| formula | symmetry | system | functional | remark | maximum zone-center phonon frequency (no LO-TO splitting) [1/cm] | expt. |
|---|---|---|---|---|---|---|
| RuTlCsH6 | No. 216 | - | SevenNet-l3i5 (machine-learned potential) | without LO-TO splitting | 1822 | - |
| Rb2SnSb2 | Ibam | - | SevenNet-0+D3(BJ) (machine-learned potential) | without LO-TO splitting | 155 | - |
| C31H16Br2N9 | P-1 | at 3 GPa | PET-OMAD-S+D3(BJ) (machine-learned potential) | without LO-TO splitting | 3162 | - |
| In8As7Sb | I-42m | - | GFN1-xTB (tight binding) | without LO-TO splitting | 234 | - |
| MgK2GeS4 | No. 121 | - | PBEsol | without LO-TO splitting | 391 | - |
| AuSrGe3 | No. 107 | - | HSE06 | without LO-TO splitting | 222 | - |
| NpSe | Pm-3m | - | PBEsol+D3(BJ) | without LO-TO splitting | 163 | - |
| C15 Pt2Ca | No. 227 | with the lattice vectors of CaRh2 | MACE-MPA-0 (machine-learned potential) | without LO-TO splitting | 225 | - |
| Ni2CoNb2Si4 | No. 156 | - | PET-OMat-S (machine-learned potential) | without LO-TO splitting | 355 | - |
| Al2Sc2YN5 | No. 139 | - | PET-OMat-S (machine-learned potential) | without LO-TO splitting | 752 | - |
| Pt3Pd4 | No. 44 | - | PET-OMat-S (machine-learned potential) | without LO-TO splitting | 200 | - |
| GaZr3C | No. 221 | - | PBEsol | without LO-TO splitting | 618 | - |
| CaMgGe2P4 | I-4 | - | PET-MAD-S 1.6+D3(BJ) (machine-learned potential) | without LO-TO splitting | 407 | - |
| B2 RuGa | Pm-3m | +1.5% biaxial strain in the (001) plane | optB88-vdW | without LO-TO splitting | 204 | - |
| GaAu2PtSc4 | No. 166 | - | PET-OMat-S (machine-learned potential) | without LO-TO splitting | 221 | - |
| CaAuZn3 | I4mm | - | PBEsol | without LO-TO splitting | 201 | - |
| NiTiO3 | R3 | - | SevenNet-0 (machine-learned potential) | without LO-TO splitting | 654 | NiTiO3 (R-3): highest zone-centre phonon = 705 cm⁻¹ (powder, Raman spectroscopy) |
| Pd3ZrSr2Sb4 | No. 115 | - | r²SCAN | without LO-TO splitting | 212 | - |
| Y4SeS2 | No. 166 | - | LDA | without LO-TO splitting | 323 | - |
| TaWSi4C6 | No. 156 | - | SevenNet-0 (machine-learned potential) | without LO-TO splitting | 814 | - |
| Al6Mn2LuLa | No. 225 | - | PBEsol | without LO-TO splitting | 522 | - |
| Sn2ScN3 | No. 164 | - | PET-OMAD-S (machine-learned potential) | without LO-TO splitting | 480 | - |
| Sn4Pb2Se5Te | No. 156 | - | PET-OMAD-S (machine-learned potential) | without LO-TO splitting | 152 | - |
| Al3GaP4 | No. 25 | - | GAM | without LO-TO splitting | 438 | - |
| GaLuO3 | No. 221 | - | PBEsol | without LO-TO splitting | 758 | - |
| hexagonal K3Bi | P63/mmc | at 1 GPa | PET-OMAD-S+D3(BJ) (machine-learned potential) | without LO-TO splitting | 152 | - |
| TaMoCo3Ni3 | Amm2 | - | PBEsol | without LO-TO splitting | 294 | - |
| antiperovskite SnBa3O | - | -1.5% axial strain in the [001] direction | WC | without LO-TO splitting | 206 | - |
| Zn2Ru2LaC | No. 123 | - | HSE12 | without LO-TO splitting | 459 | - |
| ScHg2CuSe4 | No. 8 | - | PET-OMAD-S (machine-learned potential) | without LO-TO splitting | 282 | - |
| Ni3Co4Pt | No. 25 | - | r²SCAN | without LO-TO splitting | 266 | - |
| LaAuCu2 | Cmcm | - | SevenNet-l3i5 (machine-learned potential) | without LO-TO splitting | 208 | - |